DFT results

When the Bi$_\text{Sn}$ defect in Se$_{6}$Sn$_{2}$Ta (P$\bar{3}$m1, trigonal) (1 of 8 replaced) is calculated with PET-MAD-S 1.6 (machine-learned potential) (remark: doubtful: it includes the strain energy of another functional's geometry), the substitution energy is 0.99 eV.

When the (11-20) surface of wurtzite ZnTe (P63mc) (8.7 Å film) is calculated with WC, the calculated band gap is 1.95 eV. Measurements on ZnTe (P63mc) find an optical gap of 3.13 eV (nanostructure, 1.5 nm, (11-20) face, UV-Vis absorption).